r2SCAN meta-GGA gives hexagonal In5C3N (P63mc, hexagonal) (+0.75% biaxial strain parallel to (10-10)) a length of lattice vector c of 25.53 angstrom, a crystallographic density Dx of 6.810 g cm⁻³, an average nearest-neighbor distance of 2.201 angstrom, a minimum first-shell coordination distance d_min of In of 2.144 angstrom, a first-shell In bond distance (max.) of 2.492 angstrom and an out-of-plane strain ε⊥ for the (10-10) orientation of -0.603 %.
r2SCAN meta-GGA predicts that t-lanthanum vanadate (uniaxial [100] strain of -2%) has a length of lattice vector c of 6.584 angstrom, a crystallographic density Dx of 4.684 g cm⁻³, an average nearest-neighbor distance of 1.830 angstrom, a minimum first-shell coordination distance d_min of O of 1.712 angstrom, a first-shell O bond distance (max.) of 1.715 angstrom and a strain averaged over the two transverse directions of 0.359 %. Experimentally, unstrained LaVO4 (I41/amd) has a = 7.457, c = 6.548 Å (powder).
r2SCAN meta-GGA gives tetragonal Ca2BaNP (P4/mmm, tetragonal) (under 3 GPa pressure) (remark: doubtful) a length of lattice vector c of 5.237 angstrom.
r2SCAN meta-GGA gives Cu2AuGaSe4 (I-42m) (+2% biaxial strain in the (100) plane) a length of lattice vector c of 11.28 angstrom, a crystallographic density Dx of 6.600 g cm⁻³, an average nearest-neighbor distance of 2.412 angstrom, a minimum first-shell coordination distance d_min of Au of 2.556 angstrom, a first-shell Au bond distance (max.) of 2.556 angstrom and an out-of-plane strain ε⊥ for the (100) orientation of -3.414 %.
r2SCAN meta-GGA predicts that Chevrel-phase Mo3S4 (uniaxial [1-100] strain of -1.5%) has a length of lattice vector c of 11.03 angstrom, a crystallographic density Dx of 5.143 g cm⁻³, an average nearest-neighbor distance of 2.418 angstrom, a minimum first-shell coordination distance d_min of S of 2.412 angstrom, a first-shell S bond distance (max.) of 2.456 angstrom and a strain averaged over the two transverse directions of 0.492 %. Experimentally, unstrained Mo3S4 (R-3) has a density of 5.2 g/cm³ (X-ray density from lattice parameters). Experimentally, unstrained Mo3S4 (α, R-3) has a = 9.2, c = 10.88 Å.
DFT (PBEsol) predicts that NaTbSe2 (R-3m) (+1.5% biaxial strain in the (11-20) plane) has a length of lattice vector c of 20.94 angstrom, a crystallographic density Dx of 5.483 g cm⁻³, an average nearest-neighbor distance of 2.902 angstrom, a minimum first-shell coordination distance d_min of Se of 2.859 angstrom, a first-shell Se bond distance (max.) of 3.076 angstrom and an out-of-plane strain ε⊥ for the (11-20) orientation of -0.776 %. Experiment gives unstrained NaTbSe2 (α-NaFeO2 type, R-3m) a = 4.142, c = 20.8 Å (hexagonal axes).
DFT (PBEsol) predicts that tetragonal Ni2NpSi2 (I4/mmm, tetragonal) (+2.25% biaxial strain parallel to (110)) (remark: doubtful) has a length of lattice vector c of 9.834 angstrom, a crystallographic density Dx of 9.264 g cm⁻³ and a minimum first-shell coordination distance d_min of Si of 2.301 angstrom. Experiment gives unstrained Ni2NpSi2 (ThCr2Si2 type, I4/mmm) a = 3.935, c = 9.466 Å.
r2SCAN meta-GGA predicts that rhombohedral BiSn2LaO6 (R-3, rhombohedral) (uniaxial [11-20] strain of +1%) has a length of lattice vector c of 13.99 angstrom, a crystallographic density Dx of 6.766 g cm⁻³, an average nearest-neighbor distance of 2.173 angstrom, a minimum first-shell coordination distance d_min of Sn of 2.224 angstrom, a first-shell Sn bond distance (max.) of 2.247 angstrom and a strain averaged over the two transverse directions of -0.361 %.
r2SCAN meta-GGA gives BaSr2SnO (P4/mmm) (remark: doubtful) a length of lattice vector c of 5.351 angstrom and an average Ba-site bond length (2 nearest neighbors) of 2.676 angstrom.
r2SCAN meta-GGA predicts that Y2CoNi4Si3 (P-4m2) (-2% uniaxial strain along [100]) has a length of lattice vector c of 9.584 angstrom, a crystallographic density Dx of 6.332 g cm⁻³, an average nearest-neighbor distance of 2.436 angstrom, a minimum first-shell coordination distance d_min of Y of 2.982 angstrom, a first-shell Y bond distance (max.) of 3.124 angstrom and a strain averaged over the two transverse directions of 0.580 %.
r2SCAN meta-GGA gives tetragonal calcium tungstate (I41/a, tetragonal) (+3% biaxial strain parallel to (100)) a length of lattice vector c of 11.70 angstrom, a crystallographic density Dx of 5.884 g cm⁻³, an average nearest-neighbor distance of 1.914 angstrom, a minimum first-shell coordination distance d_min of O of 1.794 angstrom, a first-shell O bond distance (max.) of 1.808 angstrom and an out-of-plane strain ε⊥ for the (100) orientation of -2.446 %. Experiment gives unstrained CaWO4 (scheelite, I41/a) a = 5.25, c = 11.4 Å and a density of 6.12 g/cm³ (X-ray density).
HSE06 hybrid DFT predicts that anti-Ruddlesden–Popper Ca4As2O (I4/mmm, tetragonal) (-0.75% biaxial strain parallel to (100)) has a length of lattice vector c of 15.32 angstrom, a crystallographic density Dx of 3.439 g cm⁻³, an average nearest-neighbor distance of 2.558 angstrom, a minimum first-shell coordination distance d_min of O of 2.256 angstrom, a first-shell O bond distance (max.) of 2.280 angstrom and an out-of-plane strain ε⊥ for the (100) orientation of 0.304 %. Measurements on unstrained Ca4As2O (I4/mmm) find c = 15.449 Å.
HSE06 hybrid DFT predicts that rhombohedral RuLaBa2O6 (R-3, rhombohedral) (uniaxial [1-100] strain of +0.8%) has a length of lattice vector c of 14.67 angstrom, a crystallographic density Dx of 6.528 g cm⁻³, an average nearest-neighbor distance of 2.153 angstrom, a minimum first-shell coordination distance d_min of O of 1.950 angstrom, a first-shell O bond distance (max.) of 1.952 angstrom and a strain averaged over the two transverse directions of -0.332 %.
r2SCAN+D3(BJ) predicts that HfSHCl (R3m) (remark: doubtful) has a length of lattice vector c of 19.22 angstrom.
HSE06 hybrid DFT predicts that chalcopyrite CuBS2 (+1.6% biaxial strain parallel to (100)) has a length of lattice vector c of 9.091 angstrom, a crystallographic density Dx of 4.004 g cm⁻³, an average nearest-neighbor distance of 2.034 angstrom, a minimum first-shell coordination distance d_min of S of 1.943 angstrom, a first-shell S bond distance (max.) of 1.954 angstrom and an out-of-plane strain ε⊥ for the (100) orientation of -1.504 %. When unstrained CuBS2 (I-42d) is measured, a = 5.044, c = 8.947 Å (powder X-ray diffraction).
r2SCAN meta-GGA gives monoclinic Al2CuAu6 (C2/m, monoclinic) (remark: doubtful) a length of lattice vector c of 7.665 angstrom.
r2SCAN+D3(BJ) gives 1T-vanadium disulfide (-1.5% biaxial strain parallel to (10-10)) a length of lattice vector c of 5.692 angstrom, a crystallographic density Dx of 3.885 g cm⁻³, an average nearest-neighbor distance of 2.325 angstrom, a minimum first-shell coordination distance d_min of V of 2.325 angstrom, a first-shell V bond distance (max.) of 2.337 angstrom and an out-of-plane strain ε⊥ for the (10-10) orientation of 0.398 %. Measurements on unstrained VS2 (P-3m1) find a = 3.22, c = 5.75 Å.
HSE06 hybrid DFT predicts that AgSc4AlSe8 (P-42m) (+2.4% uniaxial strain along [100]) has a length of lattice vector c of 11.34 angstrom, a crystallographic density Dx of 3.796 g cm⁻³, an average nearest-neighbor distance of 2.491 angstrom, a minimum first-shell coordination distance d_min of Ag of 2.677 angstrom, a first-shell Ag bond distance (max.) of 2.677 angstrom and a strain averaged over the two transverse directions of -0.972 %.
HSE06 hybrid DFT predicts that rhombohedral Al8PAs5Sb2 (R3m, rhombohedral) (-1% biaxial strain parallel to (11-20)) has a length of lattice vector c of 79.34 angstrom, a crystallographic density Dx of 3.781 g cm⁻³, an average nearest-neighbor distance of 2.450 angstrom, a minimum first-shell coordination distance d_min of As of 2.439 angstrom, a first-shell As bond distance (max.) of 2.479 angstrom and an out-of-plane strain ε⊥ for the (11-20) orientation of 0.620 %.
HSE06 hybrid DFT predicts that trigonal Pb3P2Se6 (P-3, trigonal) (uniaxial [1-100] strain of +1%) has a length of lattice vector c of 6.748 angstrom, a crystallographic density Dx of 6.041 g cm⁻³, an average nearest-neighbor distance of 2.489 angstrom, a minimum first-shell coordination distance d_min of P of 2.264 angstrom, a first-shell P bond distance (max.) of 2.267 angstrom and a strain averaged over the two transverse directions of -0.391 %.
r2SCAN meta-GGA predicts that CaNi3Si2 (P6/mmm) (+1% biaxial strain in the (10-10) plane) has a length of lattice vector c of 3.607 angstrom, a crystallographic density Dx of 5.393 g cm⁻³, an average nearest-neighbor distance of 2.443 angstrom, a minimum first-shell coordination distance d_min of Ni of 2.329 angstrom, a first-shell Ni bond distance (max.) of 2.615 angstrom and an out-of-plane strain ε⊥ for the (10-10) orientation of -0.834 %.
r2SCAN meta-GGA predicts that tetragonal Al4Pd5Y (P4/mmm, tetragonal) (uniaxial [100] strain of +1.5%) has a length of lattice vector c of 15.92 angstrom, a crystallographic density Dx of 7.795 g cm⁻³, an average nearest-neighbor distance of 2.670 angstrom, a minimum first-shell coordination distance d_min of Pd of 2.606 angstrom and a first-shell Pd bond distance (max.) of 3.155 angstrom.
r2SCAN+D3(BJ) gives 4Hb-tantalum diselenide (P63/mmc, hexagonal) (-2.4% biaxial strain parallel to (10-10)) a length of lattice vector c of 24.61 angstrom, a crystallographic density Dx of 8.914 g cm⁻³, an average nearest-neighbor distance of 2.576 angstrom, a minimum first-shell coordination distance d_min of Se of 2.575 angstrom, a first-shell Se bond distance (max.) of 2.601 angstrom and an out-of-plane strain ε⊥ for the (10-10) orientation of 0.848 %. Measurements on unstrained TaSe2 (4Hb, P63/mmc) find a = 3.46, c = 25.188 Å. Measurements on unstrained TaSe2 (α) find a density of 8.6 g/cm³.
r2SCAN meta-GGA gives rhombohedral WTa3S6 (R3, rhombohedral) (uniaxial [11-20] strain of +0.8%) a length of lattice vector c of 18.30 angstrom, a crystallographic density Dx of 8.683 g cm⁻³, an average nearest-neighbor distance of 2.431 angstrom, a minimum first-shell coordination distance d_min of S of 2.405 angstrom, a first-shell S bond distance (max.) of 2.530 angstrom and a strain averaged over the two transverse directions of -0.437 %.
HSE06+D3 gives trigonal Al3ScS4F4 (P3m1, trigonal) (remark: doubtful: two programs disagree under rVV10) a length of lattice vector c of 5.173 angstrom and a mean first-shell distance ⟨R⟩ for the Sc site of 1.823 angstrom.
r2SCAN meta-GGA predicts that tetragonal Al4NiLa2Ge2 (I4/mmm, tetragonal) (+2.4% biaxial strain parallel to (100)) has a length of lattice vector c of 20.45 angstrom, a crystallographic density Dx of 5.231 g cm⁻³, an average nearest-neighbor distance of 2.692 angstrom, a minimum first-shell coordination distance d_min of La of 3.091 angstrom, a first-shell La bond distance (max.) of 3.361 angstrom and an out-of-plane strain ε⊥ for the (100) orientation of -1.387 %.
r2SCAN meta-GGA predicts that trigonal Ga2AlAg3S6 (P31c, trigonal) (uniaxial [11-20] strain of +1.6%) has a length of lattice vector c of 13.65 angstrom, a crystallographic density Dx of 5.028 g cm⁻³, an average nearest-neighbor distance of 2.417 angstrom, a minimum first-shell coordination distance d_min of Ag of 2.418 angstrom, a first-shell Ag bond distance (max.) of 2.778 angstrom and a strain averaged over the two transverse directions of -0.496 %.
DFT (PBEsol) predicts that rhombohedral ErKO2 (R-3m, rhombohedral) (uniaxial [0001] strain of -0.8%) has a length of lattice vector c of 18.26 angstrom. In experiments on unstrained ErKO2 (R-3m), a = 3.43, c = 18.58 Å.
r2SCAN meta-GGA predicts that tetragonal InAlPt (P4/nmm, tetragonal) (uniaxial [100] strain of +1.5%) has a length of lattice vector c of 6.219 angstrom, a crystallographic density Dx of 9.554 g cm⁻³, an average nearest-neighbor distance of 2.625 angstrom, a minimum first-shell coordination distance d_min of Al of 2.540 angstrom, a first-shell Al bond distance (max.) of 2.561 angstrom and a strain averaged over the two transverse directions of -0.532 %.
r2SCAN meta-GGA gives C14 Cr2Ti (-0.75% biaxial strain parallel to (10-10)) a length of lattice vector c of 7.726 angstrom, a crystallographic density Dx of 6.399 g cm⁻³, an average nearest-neighbor distance of 2.506 angstrom, a minimum first-shell coordination distance d_min of Ti of 2.760 angstrom, a first-shell Ti bond distance (max.) of 2.970 angstrom and an out-of-plane strain ε⊥ for the (10-10) orientation of 0.693 %. Experiment gives unstrained Cr2Ti (MgZn2 type (C14), P63/mmc) a = 4.932, c = 7.961 Å (high-temperature phase).
DFT (PBEsol) gives trigonal ZnHg3S2Te2 (P3m1, trigonal) (remark: doubtful) a length of lattice vector c of 14.13 angstrom.
HSE06 hybrid DFT gives NiAs-type magnesium telluride (uniaxial [1-100] strain of +1%) a length of lattice vector c of 6.819 angstrom, a crystallographic density Dx of 4.823 g cm⁻³, an average nearest-neighbor distance of 2.962 angstrom, a minimum first-shell coordination distance d_min of Mg of 2.962 angstrom, a first-shell Mg bond distance (max.) of 2.981 angstrom and a strain averaged over the two transverse directions of -0.278 %. When unstrained MgTe (wurtzite, P63mc) is measured, the density is 3.86 g/cm³ (calculated density).